Simulation summary

Formula, Symmetry, System, Theory, Remark, Result, lab value
rhombohedral GaS, #160, -, PBE+D3(BJ), -, atomic volume 21.4 Å3/atom, GaS (P63/mmc): volume 21.57 Å³/atom (diffraction)
rock-salt ZrN(001) surface, -, 6.8 Å slab, PET-OMat-S (machine-learned potential), -, surface energy σ 1.15 J/m², -
Li, -, "(0001) film, about 10 Å thick, with Au for the outermost Li", DFT (PBE), -, DOS within ~0.2 eV of EF 0.336 states/eV per atom, -
orthorhombic TiNiGeSi(100) surface, #31, 3.9 Å slab, SevenNet-0 (machine-learned potential), -, surface energy σ 1.09 J/m², -
rhombohedral CsRbClI(11-20) surface, #160, 5.1 Å slab, DFT (PBEsol), -, CBM depth below vacuum 1.53 eV, -
B2 RuAl, #221, -, TPSS, -, DOS within ~0.4 eV of EF 0.728 states/eV per atom, -
tetragonal SrCu2Sb2, #129, "neutral V_Sb (5-fold site), supercell size: 30 atoms", DFT (PBEsol), -, average outward breathing displacement of the defect's nearest neighbours -0.352 Å; max. displacement of host atoms 0.461 Å, -
rhombohedral C3Si5(11-20) surface, #160, 4.8 Å slab, WC, -, calculated band gap 0.00 eV, -
tetragonal LaCo2As2(101) surface, #139, 11.4 Å slab, rSCAN, -, DOS within ~0.2 eV of EF 0.683 states/eV per atom; spin polarization near the Fermi level -12.70 %; highest spin magnetic moment among all atomic sites 1.212 μ_B, -
monoclinic ordered Ga1.5Al0.5O3, #8, "neutral Al_Ga (site 1 of 3), 30-atom simulation cell, with respect to the elemental phases", DFT (LDA), doubtful: it includes the strain energy of another functional's geometry, formation energy -2.79 eV, -
ZrTiO4, Pmc21, -, PBE0, -, calculated band gap 5.12 eV, "ZrTiO4 (alloy, Pbcn): band gap 3.65 eV (diffuse reflectance at room temperature)"
YSeH, P-6m2, "neutral Y vacancy, 24-atom cell", hybrid DFT (HSE06), doubtful, total spin magnetic moment of the cell 0.498 μ_B; highest spin magnetic moment among all atomic sites 0.035 μ_B, -
trigonal PbSiC2(11-20) surface, #156, 3.4 Å slab, DFT (PBE), -, surface energy σ 0.88 J/m², -
trigonal InAl2N2P, #156, "neutral V_P, 24-atom simulation cell, with respect to the elemental phases", LAK, doubtful: it includes the strain energy of another functional's geometry, formation energy 2.77 eV, -
tetragonal LiLaSb2(100) surface, #129, 6.5 Å slab, DFT (PBEsol), -, surface energy σ 1.00 J/m², -
2H-SiC, -, -, DFT (PBEsol), -, calculated band gap 2.12 eV, band gap 3.2 eV (2H)